Computed values

Calculations on CdCa₃O₄ [Cmmm, no. 65] with PBE+D3(BJ) yield a ⟨ε_∞⟩ of 4.221 and a long-wavelength index of refraction (isotropic average) of 2.054.
With DFT-PBE, we obtain for BAlP2 [P3m1] (remark: doubtful) a ⟨ε_∞⟩ of 9.801.
Calculations on Ba₂H₃NO₆ [P6̄2m, no. 189] (+3.6% (0001) biaxial strain, out-of-plane dimension fixed) with DFT-PBEsol yield a ⟨ε_∞⟩ of 2.866, a long-wavelength index of refraction (isotropic average) of 1.693 and a Δn (n_e − n_o) of -0.049. Experimentally, unstrained Ba2H3NO6 (P-62m) has a size of the birefringence of 0.08 (at 589.6 nm, retardation in a polarizing microscope).
With DFT-PBEsol, we obtain for ZrSiC₂ [P3m1, no. 156] (-0.8% (0001) biaxial strain) (remark: doubtful) a ⟨ε_∞⟩ of 15.90 and a long-wavelength index of refraction (isotropic average) of 3.988.
Calculations on defect chalcopyrite In₂ZnSe₄ (+0.75% (001) biaxial strain) with DFT-PBEsol (remark: doubtful) yield a ⟨ε_∞⟩ of 8.222 and a long-wavelength index of refraction (isotropic average) of 2.867. In experiments on In2ZnSe4 (I-4), the electronic permittivity is 6.84 (film, nanostructure, transmittance and reflectance).
Calculations on In3AlGa2P6 [P31m] (+2% biaxial strain in the (0001) plane, other dimensions held) with DFT-PBEsol (remark: doubtful) yield a ⟨ε_∞⟩ of 10.57 and a long-wavelength index of refraction (isotropic average) of 3.251.
Calculations on SnGaYMgN₄ [Pm, no. 6] with DFT-PBEsol (remark: doubtful) yield a ⟨ε_∞⟩ of 6.739.
Calculations on KBr [Fm3̄m, no. 225] (same cell size and shape as KCl) with DFT-PBE yield a ⟨ε_∞⟩ of 2.688, a long-wavelength index of refraction (isotropic average) of 1.640 and a Δn (n_e − n_o) of 0.000. Experimentally, unstrained KBr (Fm-3m) has a refractive index of 1.56 (at 632 nm). Experimentally, unstrained KBr (NaCl structure, Fm-3m) has an electronic permittivity of 2.36 (290 K).
Calculations on Al₂Ga₄P₃As₃ [Pm, no. 6] with DFT-PBEsol (remark: doubtful) yield a ⟨ε_∞⟩ of 10.88 and a long-wavelength index of refraction (isotropic average) of 3.298.
With DFT (r2SCAN), we obtain for Rh₂CdO₄ spinel (same cell size and shape as ZnRh₂O₄) a ⟨ε_∞⟩ of 7.230, a long-wavelength index of refraction (isotropic average) of 2.689 and a Δn (n_e − n_o) of 0.000.
Calculations on willemite-II Si₃N₄ [I4̄3d, no. 220] (-1.5% (001) biaxial strain, out-of-plane dimension fixed) with DFT (r2SCAN) yield a ⟨ε_∞⟩ of 4.345. In the lab, unstrained Si3N4 (amorphous) shows an electronic permittivity of 4.2.
With DFT-PBEsol, we obtain for Zn₂CdMg₂O₅ [Imm2, no. 44] (remark: doubtful) a ⟨ε_∞⟩ of 4.610 and a long-wavelength index of refraction (isotropic average) of 2.147.
Calculations on elpasolite Cs2NaYBr6 [Fm-3m] with DFT-PBEsol yield a ⟨ε_∞⟩ of 3.179, a long-wavelength index of refraction (isotropic average) of 1.783 and a Δn (n_e − n_o) of 0.000.
With PBE+D3(BJ), we obtain for CsH [Pm3̄m, no. 221] a ⟨ε_∞⟩ of 3.679, a long-wavelength index of refraction (isotropic average) of 1.918 and a Δn (n_e − n_o) of 0.000. As measured, CsH (Fm-3m) has a refractive index of 1.28 (at 589 nm).
Calculations on trigonal Se [P3221] (+2% biaxial strain in the (0001) plane, other dimensions held) with PBE+D3(BJ) (remark: doubtful) yield a ⟨ε_∞⟩ of 18.36 and a long-wavelength index of refraction (isotropic average) of 4.285. Measurements on unstrained Se (P3121) find an electronic permittivity of 6.6 (in the basal plane, crystalline, infrared) and a refractive index of 2.98 (at 488 nm, in the basal plane).
Calculations on alpha-cristobalite-like CO₂ with DFT (LDA) yield a ⟨ε_∞⟩ of 3.303, a long-wavelength index of refraction (isotropic average) of 1.817 and a Δn (n_e − n_o) of 0.006. As measured, CO2 (cubic) has a refractive index of 1.4 (at 589 nm, solid CO2).
With PBE+D3(BJ), we obtain for Se₂S [C2, no. 5] (-3% (001) biaxial strain) (remark: doubtful) a ⟨ε_∞⟩ of 16.54 and a long-wavelength index of refraction (isotropic average) of 4.067.
With DFT-PBEsol, we obtain for Hf2Si3C5 [P3m1] (+3% biaxial strain in the (11-20) plane, other dimensions held) (remark: doubtful) a ⟨ε_∞⟩ of 11.01 and a long-wavelength index of refraction (isotropic average) of 3.319.
With PBE+D3(BJ), we obtain for InGaS2 [P63mc] (remark: doubtful) a ⟨ε_∞⟩ of 6.832.
Calculations on Zn3S2Se [P3m1] (+3.6% biaxial strain in the (0001) plane, other dimensions held) with DFT-PBEsol (remark: doubtful) yield a ⟨ε_∞⟩ of 6.678 and a long-wavelength index of refraction (isotropic average) of 2.584.
Calculations on PbFCl-type BiOBr (+2.4% (001) biaxial strain) with DFT (LDA) yield a ⟨ε_∞⟩ of 7.354, a long-wavelength index of refraction (isotropic average) of 2.712 and a Δn (n_e − n_o) of -0.361. As measured, BiOBr (layered BiOBr, P4/nmm) has a refractive index of 2.2 (nanostructure, at 1550 nm, in the basal plane, spectral ellipsometry).
Calculations on cubic BaF₂ [Fm3̄m, no. 225] with PW91 yield a ⟨ε_∞⟩ of 2.317, a long-wavelength index of refraction (isotropic average) of 1.522 and a Δn (n_e − n_o) of 0.000. In the lab, it shows an electronic permittivity of 2.15 and a refractive index of 1.475 (cubic, at 589 nm).
With DFT-PBEsol, we obtain for SnSi₂C₃ [Imm2, no. 44] (remark: doubtful) a ⟨ε_∞⟩ of 8.098 and a long-wavelength index of refraction (isotropic average) of 2.846.
With DFT-PBE, we obtain for ordered Sn₀.₅Ge₀.₅O₂ [I4₁md, no. 109] (remark: doubtful) a ⟨ε_∞⟩ of 4.807 and a long-wavelength index of refraction (isotropic average) of 2.192.
With PBE+D3(BJ), we obtain for AlLiBr₄ [Cmmm, no. 65] a ⟨ε_∞⟩ of 3.891 and a long-wavelength index of refraction (isotropic average) of 1.973.
Calculations on NaCl-type MgSe with DFT-PBEsol yield a ⟨ε_∞⟩ of 6.634. As measured, it has an electronic permittivity of 5.95 (rock-salt).
Calculations on alpha-AlLiO₂ [R3̄m, no. 166] (+2.4% (0001) biaxial strain, out-of-plane dimension fixed) with DFT (r2SCAN) yield a ⟨ε_∞⟩ of 2.949.
With PBE+D4, we obtain for zincblende AgI (-3% (001) biaxial strain) (remark: doubtful) a ⟨ε_∞⟩ of 5.151 and a long-wavelength index of refraction (isotropic average) of 2.269. In experiments on unstrained AgI (sphalerite, F-43m), the refractive index is 2.22 (at 589 nm). In experiments on unstrained AgI (zincblende, F-43m), the electronic permittivity is 4.9.
Calculations on Sb₂S₃ [C2/m, no. 12] with PBE+D3(BJ) (remark: doubtful) yield a ⟨ε_∞⟩ of 13.46 and a long-wavelength index of refraction (isotropic average) of 3.668. In experiments on Sb2S3 (Pnma), the electronic permittivity is 7.2 (in the basal plane, 320 K, infrared reflectance). In experiments on Sb2S3 (amorphous), the refractive index is 3.148 (at 633 nm, ellipsometry).
With DFT-PBEsol, we obtain for InScY₂N₄ [Cm, no. 8] (remark: doubtful) a ⟨ε_∞⟩ of 9.542 and a long-wavelength index of refraction (isotropic average) of 3.089.
With PBE+D3(BJ), we obtain for zincblende GaN (-0.75% (001) biaxial strain) a ⟨ε_∞⟩ of 6.054 and a long-wavelength index of refraction (isotropic average) of 2.461. In experiments on unstrained GaN (sphalerite, F-43m), the refractive index is 2.3 (298 K, average between LO phonon and gap (n infinity)). In experiments on unstrained GaN (zinc blende, F-43m), the electronic permittivity is 5.35 (single crystal, 300 K).
With DFT-PBE, we obtain for TiSiO4 [F-43m] (at 1.5 GPa) a ⟨ε_∞⟩ of 2.574, a long-wavelength index of refraction (isotropic average) of 1.604 and a Δn (n_e − n_o) of 0.000.